At the PBE level, defect stannite HgIn2Te4 shows a computed direct gap E_g^dir of 0.10 eV. Experiment gives it a band gap of 0.9 eV (defect stannite, single crystal, 300 K, direct, E perpendicular to c, electroreflectance). At the r2SCAN+U+rVV10 level, monoclinic F4 V1 (space group P2_1/c, #14) shows a net magnetization of 0.00 μB/atom. At the r2SCAN level, MnPtGa (space group Ima2) shows a volume of 15.3 Å3/atom. Measurements on MnPtGa (P63/mmc) find a volume of 15.08 Å³/atom (diffraction). At the HSE06 level, Ba2CdWO6 (space group C2/m) shows a volume of 14.6 Å3/atom. According to r2SCAN+rVV10, NpO2(CO3) (space group Imm2) has a formation energy from the elements of -2.35 eV/atom. At the r2SCAN level, rhombohedral F6 Hf1 Pb1 (space group R-3, #148) shows a volume of 13.7 Å3/atom. According to r2SCAN, cubic In1 Na2 Sb1 (space group Fm-3m, #225) has a formation energy from the elements of -0.35 eV/atom. According to r2SCAN+rVV10, tetragonal Bi3 Cl1 O4 (space group P4/mmm, #123) has a ρ_calc of 8.77 g cm⁻³, an energy relative to competing phases of -16 meV atom⁻¹ and an atomisation energy per atom of 3.96 eV/atom. According to r2SCAN+rVV10, K3TeF (space group Pm-3m) has a ρ_calc of 3.09 g cm⁻³, an energy relative to competing phases of -57 meV atom⁻¹ and an atomisation energy per atom of 3.20 eV/atom. At the r2SCAN level, tetragonal As1 Mn2 Te1 Tl1 (space group P4/mmm, #123) shows a volume of 26.2 Å3/atom. According to r2SCAN, Cs2GaAlH6 (space group C2/m) has a volume of 20.4 Å3/atom. At the band alignment (HSE06, as a correction to r2SCAN) level, the (001) surface of BaHfN2 (space group P4/nmm) (against: water) shows a HSE06 driving force for photocatalytic H₂ evolution at pH 7 of 3.93 eV, a band-edge overpotential for oxygen evolution χ(O₂) at pH 7 (HSE06) of -2.85 eV and a min(HER margin, OER margin) at pH = 7 from HSE06 of -2.85 eV. At the r2SCAN+rVV10 level, triclinic I6 Pb2 Pt1 (space group P-1, #2) shows a ρ_calc of 6.28 g cm⁻³, an energy relative to competing phases of 30 meV atom⁻¹ and an atomisation energy per atom of 2.85 eV/atom. According to PBE, tetragonal Ag1 Cr1 Na1 O4 (space group I-4, #82) has a formation energy from the elements of -1.50 eV/atom. At the r2SCAN+rVV10 level, orthorhombic O4 Pb3 (space group Pbam, #55) shows a computed direct gap E_g^dir of 1.91 eV. At the r2SCAN level, monoclinic Ca2 Cu1 S4 Y1 (space group C2/m, #12) shows a net magnetization of 0.00 μB/atom. According to r2SCAN, cubic Be1 Ni3 (space group Pm-3m, #221) has a modulus of elasticity in shear of 87 GPa and a Young modulus of 228 GPa. According to r2SCAN, hexagonal Bi1 Sm2 (space group P-62m, #189) (remark: 4f moments left out) has a highest magnetic moment on any atom of 0.25 μ_B, a magnetization of 0.15 T, an abs((N_↑ − N_↓)/(N_↑ + N_↓)) at E_F of 26 % and a FM stabilisation energy against the most favourable competing order of 5 meV per magnetic atom. According to PBE, YMg5Pt6Sn3 (space group P31m) has a ρ_calc of 9.59 g cm⁻³, an energy relative to competing phases of -2 meV atom⁻¹, an atomisation energy per atom of 4.39 eV/atom and a D(E_F) of 0.45 per eV per atom. At the r2SCAN+U+rVV10 level, Na3MoCl6 (space group P-31c) (remark: the magnetic order is undecided) shows a net magnetization of 0.30 μB/atom. According to r2SCAN+rVV10, tetragonal Cu4 S3 Tl1 (space group P4/mmm, #123) has a computed bandgap of 0.00 eV. According to r2SCAN+rVV10, tetragonal Co1 Ta1 Te1 (space group P4/nmm, #129) (remark: the magnetic order is undecided) has a net magnetization of 0.19 μB/atom. At the r2SCAN level, tetragonal Eu1 Ge2 Rh2 (space group I4/mmm, #139) shows a bulk modulus B_0 of 107 GPa. According to r2SCAN, orthorhombic Hf1 Mg2 O4 (space group Imma, #74) has a computed bandgap of 4.86 eV.